Simulation summary

## CaZn2P2 in P-3m1, [0001] axis strained uniaxially by -1%
PBEsol+D3(BJ) results
volume: 18 Å³ per atom
observed: unstrained CaZn2P2 (P-3m1): volume 19.31 Å³/atom (diffraction)

## KScNb2O6 in P4/mmm
PBE results
elastic constant C33: 401.1 GPa
elastic constant C44: 14.22 GPa

## Zn3P2 in Pn-3m
PBE+D3(BJ) results
remark: doubtful
density of states within about 0.2 eV of the Fermi level: 0.128 states/eV per atom

## Sb2Se2Te, ultrathin sheet, uniaxial ΔL/L0 = +2.25% along the in-plane direction orthogonal to a shortest lattice vector
r2SCAN results
mean distance to the nearest neighbour: 2.875 Å
height between the outermost atoms: 7.080 Å
shortest distance from Sb to its first shell of neighbours: 2.805 Å
longest distance from Sb to its first shell of neighbours: 3.169 Å
transverse strain in the plane: -0.661 %

## HfSnGe2O8 in Cmm2, under biaxial strain of +2.4% in the (010) plane
PBEsol results
electron effective mass: 0.24 electron masses

## CaIn2Si2 in P4mm
PBE+D4 results
density of states within about 0.2 eV of the Fermi level: 0.170 states/eV per atom

## HfTaV4 in R-3m
PET-MAD-S 1.6 (machine-learned potential) results
remark: without LO-TO splitting
highest zone-center phonon: 253 cm⁻¹

## lonsdaleite (C) in P63/mmc, -4.5% biaxial strain in the (10-10) plane, other dimensions held
GW (G0W0 from LDA) results
calculated band gap: 4.3 eV
observed: unstrained C (phase not stated): band gap 5.4 eV

## Sn5Ge3O8 in Cm, at 1.5 GPa
HSE06@PBE results
calculated band gap: 2.0 eV

## Sb2S3 in C2/m
PBE+D3(BJ) results
shortest distance from S to its first shell of neighbours: 2.488 Å
longest distance from S to its first shell of neighbours: 2.674 Å

## SiO2 in P2_12_12_1, under biaxial strain of +1.5% in the (100) plane
Vashishta (force field) results
energy relative to the unstrained cell: 1.310 meV/atom
mean in-plane stress, positive in tension: 0.982 GPa

## Cu2Nb4O11 in C2/m
SevenNet-0+D3(BJ) (machine-learned potential) results
volume: 14 Å³ per atom

## ScGe2SbTe5 in P3m1, -2.4% biaxial strain in the (0001) plane, other dimensions held
B3LYP results
remark: doubtful: the step to a band edge, which was taken from another method's bands, may not hold here
calculated smallest direct gap: 1.065 eV

## Ca2SbVO6 in I4/m
PBE results
calculated band gap: 0.0 eV

## Al3As2Sb in Imm2, under biaxial strain of +2% in the (001) plane
SevenNet-l3i5 (machine-learned potential) results
volume: 27 Å³ per atom

## B3NP2 in P3m1, [11-20] axis strained uniaxially by +1.5%
revTPSS results
calculated band gap: 0.4 eV